Computed values

Ti₂Si (I4/mcm) by PBEsol -> bulk resistivity × MFP, c direction 12.40 10⁻¹⁶ Ω m², relative total energy (P-62m phase taken as zero) 0.33 meV/atom
V2W2CN3 (Pmm2) by PET-OMAD-S (machine-learned potential) -> E_f -0.7 eV per atom
Cu₃Mn (R-3m) by PBEsol (remark: not the ground state) -> softest optical mode frequency at q = 0 (negative if unstable) -35.55 cm-1
TiSiC₂ (R3m), biaxial ε∥ = -1%, (0001) plane by r2SCAN -> energy relative to the unstrained structure 3.149 meV/atom, average in-plane stress (tensile positive) -4.394 GPa
TiTaS (P4/nmm) by LDA -> computed band gap 0.0 eV
TiRu (Pnma) by PBEsol -> computed band gap 0.0 eV [measured: TiRu (B2, Pm-3m): band gap 0 eV (a metal, no gap)]
AgCu5 (R32) by HSE06 -> computed band gap 0.0 eV
Sn2TiSe4S2 (C2/m) by HISS -> computed lowest direct band-gap energy E_dir 1.254 eV
Ba₂Cu₃S₅ (Cmmm), (001) biaxial strain, ε∥ = +3%, ε⊥ = 0 by WC -> N(E) within ~0.2 eV of EF 0.462 states/eV per atom, energy relative to the unstrained structure 23.77 meV/atom, average in-plane stress (tensile positive) 5.003 GPa
ZrTaHf₂ (Fm-3m) by MACE-MPA-0 (machine-learned potential) -> E_f 0.2 eV per atom
La2AsN (P4/mmm) by PET-OMat-S (machine-learned potential) -> average volume per atom 25 Å^3/atom
Be₃HgTe₄ (P-43m), (110) biaxial strain, ε∥ = +3%, ε⊥ = 0 by r2SCAN (remark: doubtful) -> low-frequency dielectric constant 12
SiP (C2/m), -1.5% uniaxial strain along [010] by HSE06+D3(BJ) -> average volume per atom 19 Å^3/atom [measured: unstrained SiP (Cmc21): volume 20.64 Å³/atom (293 K, diffraction)]
V₄TiO₈ (C2/m) by r2SCAN (remark: not the ground state) -> E_f -2.7 eV per atom
Sc₂TiB₆ (P6/mmm) by rSCAN -> N(E) within ~0.2 eV of EF 0.260 states/eV per atom
CaO₃ (Aea2) by MACE-MPA-0 (machine-learned potential) -> B0 80 GPa